Q: What does hybrid DFT (HSE06) give for PdCaF6 (R-3)?
A: The calculated least direct gap is 4.63 eV and the density is 3.43 g/cm³.
Measurements on PdCaF6 (R-3) find a density of 3.8 g/cm³ (LiSbF6 type, direct density measurement).

Q: What does DFT (r2SCAN) give for VMg2N3 (Cmc2_1)?
A: The volume is 12.0 Å³ per atom.

Q: What does DFT-PBEsol give for Cd3SnAs2Te2 (Pmc21)?
A: The net magnetic moment is 0.00 μB per atom.

Task: estimate the r²SCAN+U result for UNa2F6 (C2/m).
Answer: density 3.02 g/cm³ and energy above competing phases 134 meV/atom
In the lab, UNa2F6 (α, cubic fluorite, Fm-3m) shows a density of 5.08 g/cm³ (X-ray diffraction).

Task: estimate the DFT (r2SCAN) result for CuFe13Pr6 (I4/mcm).
Answer: density 7.17 g/cm³, energy above competing phases 53 meV/atom and states at Fermi level 0.81 per eV per atom

Task: estimate the hybrid DFT (HSE06) result for alpha-iron(III) oxide (R-3c).
Answer: net magnetic moment 0.00 μB per atom
Measurements on it find a saturation moment per atom of 0.002 μB (α (hematite), in a saturating field, along perpendicular to [111], weak ferromagnetic moment of canted antiferromagnet).

Task: estimate the hybrid DFT (HSE06) result for NbXeBr5 (P-1).
Answer: calculated band gap 2.61 eV

Q: What does DFT-PBE give for zirconium digermanide (Cmcm)?
A: The formation energy is -0.61 eV per atom.

Q: What does DFT (LDA) give for PbWO4 (I41/amd) (compare: structure)?
A: The volume in LDA is 16.53 Å³ per atom and the formation energy in LDA is -2.083 eV per atom.
Experimentally, PbWO4 (I41/a) has a volume of 14.81 Å³/atom (290 K, diffraction) and a formation enthalpy of -1121 kJ/mol (298 K, Kubaschewski's thermochemical tables).

Task: estimate the r²SCAN+rVV10 result for IrTlS2 (P6_3/mmc).
Answer: bulk modulus 83 GPa

Q: What does r²SCAN+U give for Fe3KO6 (C2/m) (remark: the magnetic order is undecided)?
A: The net magnetic moment is 0.00 μB per atom.

Task: estimate the hybrid DFT (HSE06) result for B2PS (P-3m1).
Answer: volume 13.8 Å³ per atom